Calculated properties

Within DFT-r2SCAN, cubic perovskite barium zirconate (under 5 GPa pressure) is found to have a volume of 14.4 Å³ per atom. Experiment gives BaZrO3 (Pm-3m) at ambient pressure a volume of 14.73 Å³/atom (diffraction). hafnium titanate (HfTiO4) in P-4m2 was studied in SevenNet-l3i5 (machine-learned potential), where its volume equals 10.7 Å³ per atom. Within non-SCC DFTB (tight binding), β-silicon carbide (biaxially strained by +3% in the (001) plane, cell otherwise fixed) is found to have an energy relative to the unstrained cell of 24.82 meV/atom and a mean in-plane stress, positive in tension of 11.17 GPa. VGeSi in Fdd2 (+0.75% [100] uniaxial strain) was studied in PET-OMat-S (machine-learned potential), where its energy relative to the unstrained cell equals 0.582 meV/atom and its uniaxial stress, positive in tension equals 1.781 GPa. SnPbO2 in P4mm (+3.6% equibiaxial strain in (001)) was studied in r2SCAN+rVV10, where its energy relative to the unstrained cell equals 21.97 meV/atom and its mean in-plane stress, positive in tension equals 5.197 GPa. Within PBE+U, FeB2O4 in C2/c is found to have a magnetic moment of 0.00 μB per atom. B3 aluminum phosphide (-4.5% [110] uniaxial strain) was studied in DFT-PBEsol, where its volume equals 20.0 Å³ per atom. Within MACE-MPA-0 (machine-learned potential), SnCd2GeO6 in R3 (remark: without LO-TO splitting) is found to have a highest zone-center phonon of 610 cm⁻¹. Ta3Al3N8 in Pm (+1.5% equibiaxial strain in (001)) was studied in HSE06@PBE, where its calculated band gap equals 3.35 eV. Within PBEsol+D3, a 2D slab of GaInS2 is found to have an electron effective mass of 0.21 electron masses. Al4NiRhRu2 in R-3m (-2% [0001] uniaxial strain) was studied in DFT-PBEsol, where its density of states within about 0.2 eV of the Fermi level equals 0.191 states/eV per atom. MoIrSe2Te2 in P2/m was studied in MACE-MPA-0 (machine-learned potential), where its shear modulus (Hill average) equals 42.26 GPa and its Young's modulus (Hill average) equals 110.5 GPa.